DFT results

[r²SCAN] WIr2 in Pnma: energy of formation = -0.37 eV per atom
[r²SCAN+rVV10] Hg2AlBr2Cl3 in P21: energy of formation = -1.13 eV per atom
[r²SCAN] TiCuSn in P63mc: energy of formation = -0.24 eV per atom
[r²SCAN+U] LaY8Mn7O24 in P-1: energy of formation = -3.08 eV per atom
[r²SCAN+U+rVV10] Cu4URuV6O24 in P21/c: energy of formation = -1.94 eV per atom
[r²SCAN] NaAlCr4Te8 in F-43m: energy of formation = -0.53 eV per atom
[r²SCAN+rVV10] CuSbP2 in I-42d: energy of formation = 0.05 eV per atom
[r²SCAN] perovskite calcium hafnate: energy of formation = -3.68 eV per atom [observed: formation enthalpy -433 kcal/mol (298 K)]
[r²SCAN] MgPt in Pm-3m: energy of formation = -0.88 eV per atom [observed: MgPt (P213): formation enthalpy -157 kJ/mol (give or take 0.022, at 298 K, by solution calorimetry)]
[r²SCAN+rVV10] Sc2CuSi in P21/m: energy of formation = -0.58 eV per atom
[r²SCAN+U] RbNi2AlO6 in R-3: energy of formation = -1.67 eV per atom
[r²SCAN] Y3B12Se2 in I4/mmm: energy of formation = -0.64 eV per atom
[r²SCAN] MgAl4SiAs6 in I-42d: energy of formation = -0.54 eV per atom
[r²SCAN] Ba2PbTiO6 in Pc: energy of formation = -2.64 eV per atom
[r²SCAN+rVV10] CuMgZnTe3 in C2/m: energy of formation = -0.45 eV per atom
[r²SCAN] Ac2GaN3 in C2/c: energy of formation = -1.15 eV per atom